DFT results

Within GGA-PBEsol, scandium indium gallium nitride (Sc3InGaN5) (space group Cm, No. 8) is found to have a lattice constant a of 10.48 Å, a lattice constant b of 3.160 Å, a lattice constant c of 7.689 Å, a density of 5.798 g/cm³, a mean distance to the nearest neighbour of 2.187 Å and a β of the conventional cell of 118.8 °. Within GGA-PBEsol, In3PAs2 (space group I-4m2) (+3% biaxial strain in the (001) plane) is found to have a lattice constant a of 4.389 Å, a lattice constant c of 17.39 Å, a density of 5.205 g/cm³, a mean distance to the nearest neighbour of 2.621 Å, a shortest distance from As to its first shell of neighbours of 2.649 Å and a longest distance from As to its first shell of neighbours of 2.650 Å. Within GGA-PBEsol, zirconium niobium nitride (ZrNbN2) (space group P-6m2, No. 187) is found to have a lattice constant a of 3.042 Å, a lattice constant c of 5.516 Å, a density of 7.969 g/cm³, a mean distance to the nearest neighbour of 2.215 Å, a shortest distance from Zr to its first shell of neighbours of 2.270 Å and a longest distance from Zr to its first shell of neighbours of 2.270 Å. NaCaAsO4 (space group Pnma) (+3% biaxial strain in the (001) plane) was studied in GGA-PBE, where its lattice constant a equals 11.95 Å, its lattice constant b equals 6.929 Å, its lattice constant c equals 5.191 Å, its density equals 3.120 g/cm³, its mean distance to the nearest neighbour equals 1.915 Å and its shortest distance from O to its first shell of neighbours equals 1.703 Å. Experimentally, NaCaAsO4 (Pnma) has a = 11.486, b = 6.662, c = 5.241 Å (173 K, diffraction, on the paper's own axes). Within GGA-PBEsol, GdPt2 (space group Fd-3m) is found to have a lattice constant a of 7.613 Å, a density of 16.48 g/cm³ and a mean distance to the nearest neighbour of 2.846 Å. Experiment gives GdPt2 (Fd-3m) a = 7.577 Å (C15 Cu2Mg type). aluminium nitride (+1% [11-20] uniaxial strain) was studied in GGA-PBEsol, where its lattice constant a equals 3.114 Å, its lattice constant c equals 4.973 Å, its density equals 3.238 g/cm³, its mean distance to the nearest neighbour equals 1.893 Å, its shortest distance from N to its first shell of neighbours equals 1.893 Å and its longest distance from N to its first shell of neighbours equals 1.905 Å. Experimentally, unstrained AlN (point group 6mm, P63mc) has a density of 3.26 g/cm³. Experimentally, unstrained AlN (wurtzite, P63mc) has a = 3.111 Å. Within GGA-PBEsol, HfCu2GeO6 (space group R3, No. 146) (at 4 GPa) is found to have a lattice constant a of 5.054 Å, a lattice constant c of 13.86 Å, a density of 7.708 g/cm³, a mean distance to the nearest neighbour of 1.941 Å and a mean distance from the Cu site to its 3 nearest neighbours of 2.015 Å. Within GGA-PBEsol, Ga4InP2Sb3 (space group R3m, No. 160) ((0001) in-plane biaxial strain of +1.5%) is found to have a lattice constant a of 4.260 Å, a lattice constant c of 51.06 Å, a density of 5.096 g/cm³, a mean distance to the nearest neighbour of 2.506 Å, a shortest distance from In to its first shell of neighbours of 2.587 Å and a longest distance from In to its first shell of neighbours of 2.824 Å. La2BeP2Te (space group P-6m2, No. 187) was studied in GGA-PBE, where its lattice constant a equals 4.595 Å, its lattice constant c equals 10.56 Å, its density equals 4.098 g/cm³ and its mean distance to the nearest neighbour equals 2.524 Å. titanium ruthenium iron carbide (Ti3RuFe4C2) (space group P4/mbm, No. 127) was studied in GGA-PBE, where its lattice constant a equals 8.833 Å and its lattice constant c equals 2.834 Å. Within GGA-PBEsol, strontium aluminum niobium oxide (Sr3AlNbO7) (space group I4mm, No. 107) is found to have a lattice constant a of 3.895 Å, a lattice constant c of 20.57 Å, a density of 5.266 g/cm³, a mean distance to the nearest neighbour of 2.072 Å, a shortest distance from Nb to its first shell of neighbours of 1.898 Å and a longest distance from Nb to its first shell of neighbours of 2.036 Å. Within GGA-PBE, a sheet of Bi2S3 is found to have a lattice constant a of 4.052 Å, a mean distance to the nearest neighbour of 2.797 Å and a height between the outermost atoms of 6.638 Å.